DFT results

crystal  space group  system  functional  remark  result  lab value
CaVZnF6  P312  +3.6% biaxial strain in (0001), no Poisson relaxation  HSE06  without LO-TO splitting  maximum zone-center phonon frequency (no LO-TO splitting) 399 cm^-1  -
ZnCdSn2P3As  P1  ε_biax = +2% in the (001) plane  HSE06  -  minimum optical phonon frequency ω_min at the Γ point (imaginary modes negative) 68.75 cm^-1  -
Co3PtNi2  P3m1  -  LDA  doubtful: it includes the strain energy of another functional's geometry  E_f 0.09 eV/atom  -
Ta4WRu  P4/mmm  -  rev-vdW-DF2  -  DOS within ~0.2 eV of EF 0.513 states/eV per atom  -
ZrNiAs  P63/mmc  -  HSE12s  -  minimum optical phonon frequency ω_min at the Γ point (imaginary modes negative) 99.17 cm^-1  -
LaAlSi  P-6m2  same cell size and shape as LaAlGe  LDA  doubtful  average Fermi velocity 3.905 10⁵ m/s  -
TaAu  P21/m  same cell size and shape as VAu  PET-OMAD-S (machine-learned potential)  without LO-TO splitting  maximum zone-center phonon frequency (no LO-TO splitting) 233 cm^-1  -
NaSrAlH6  F-43m  applied [001]–[110] shear of +4.5%  r2SCAN  -  minimum optical phonon frequency ω_min at the Γ point (imaginary modes negative) -153.0 cm^-1; mean high-frequency relative permittivity 3.569; direction-averaged n(0) 1.889  -
ordered Sn0.75Ge0.25Se  Pm  uniaxial strain ε = -2.25% along [010]  rVV10  -  calculated Eg 0.46 eV  -
Ta4NbW  C2/m  +1.6% biaxial strain in the (010) plane, other dimensions held  PET-OMAD-S (machine-learned potential)  without LO-TO splitting  maximum zone-center phonon frequency (no LO-TO splitting) 190 cm^-1  -
NbRh2Cu  Fm-3m  -  SevenNet-l3i5 (machine-learned potential)  -  E_f -0.37 eV/atom  -
CuGeSbTe  R3m  -  PET-OMAD-S (machine-learned potential)  -  minimum optical phonon frequency ω_min at the Γ point (imaginary modes negative) 35.13 cm^-1  -
ordered In0.5Ga0.5P  C2/m  -  PBEsol  -  calculated Eg 0.00 eV  In0.5Ga0.5P (alloy, F-43m): band gap 1.98 eV
VNbMoP3  R3  ε_biax = +0.8% in the (0001) plane  r2SCAN  -  a 5.663 angstrom; unit-cell parameter c 9.566 angstrom; mass density 6.238 g/cm^3; average nearest-neighbor distance 2.450 angstrom; shortest Nb–X distance (X in the first shell) 2.476 angstrom; longest Nb bond length in the first coordination shell 2.499 angstrom  -
Ag5Pd  P-62m  -  PET-OMAD-S (machine-learned potential)  -  E_f -0.02 eV/atom  -
CsRb2MnO4  I-4  same cell size and shape as CsRb2ReO4  HSE06  -  calculated Eg 3.62 eV  -
AgZn2AlS4  I-42m  -  WC  doubtful: it includes the strain energy of another functional's geometry  E_f -0.79 eV/atom  -
Mo2GaC MAX phase  P63/mmc  +1% biaxial strain in the (0001) plane  LDA (VWN)  -  DOS within ~0.2 eV of EF 0.585 states/eV per atom  -
V5Mo  P-3m1  ε_biax = +2.4% in the (0001) plane  PET-OMAD-S (machine-learned potential)  -  strain energy 4.637 meV per atom; mean in-plane normal stress in the tension-positive convention 2.616 GPa  -
Cs2YbCl4  I4/mmm  ε_biax = -0.75% in the (001) plane  SevenNet-0+D3(BJ) (machine-learned potential)  -  mean atomic volume 34.6 A^3/atom  -
NbAs  I41md  -1.2% biaxial strain in the (100) plane  SOGGA11  -  minimum optical phonon frequency ω_min at the Γ point (imaginary modes negative) 141.7 cm^-1  -
W2Mo2S7Se  P3m1  +1.5% biaxial strain in (0001), no Poisson relaxation  PET-OMAD-S+D3(BJ) (machine-learned potential)  without LO-TO splitting  maximum zone-center phonon frequency (no LO-TO splitting) 453 cm^-1  -
BaYB2O6  R-3  -  r2SCAN  -  second-order elastic constant C33 75.51 GPa; second-order elastic constant C44 23.97 GPa; Poisson's ratio (Hill) 0.343; polycrystalline longitudinal elastic wave velocity vl 5.348 km/s; S-wave velocity of the polycrystalline material 2.617 km/s; Debye temperature from elastic constants 360.1 K  -
Zn2SnGeP4  I-4  applied [100]–[001] shear of +3.6%  r2SCAN  -  strain energy 5.415 meV per atom; τ_shear 2.270 GPa  -
Na2LiS3  Cm  -  r2SCAN  -  E_f -1.00 eV/atom  -
ordered Sc0.5Al0.5N  P2/m  -  r2SCAN  without LO-TO splitting  maximum zone-center phonon frequency (no LO-TO splitting) 776 cm^-1  -
Ni5Al  Cmmm  -  HSE06  -  DOS within ~0.2 eV of EF 0.204 states/eV per atom; spin polarization around the Fermi energy 15.02 %; largest local spin magnetic moment μ_spin 0.816 μB  -
AgGa3As2S2  P-4m2  -  r2SCAN  -  CBM effective mass 0.10 m0  -
CdSnSiO5  C2/c  at a pressure of 4 GPa  r2SCAN  without LO-TO splitting  maximum zone-center phonon frequency (no LO-TO splitting) 977 cm^-1  -
Ba2Ca3Bi2O2  P-4m2  -  r²SCAN+D3(BJ)  doubtful: it includes the strain energy of another functional's geometry  enthalpy of mixing ΔH_mix from the P4/mmm end members Ba5Bi2O2 and Ca5Bi2O2 74.60 meV per atom  -
CuInSSe  I212121  uniaxial strain ε = -2.25% along [001]  B3PW91  -  calculated Eg 1.27 eV  unstrained CuInSSe (alloy, I-42d): band gap 1.2 eV
thortveitite-type manganese(II) diarsenate  -  -  PBEsol0  not the ground state  largest local spin magnetic moment μ_spin 4.592 μB  -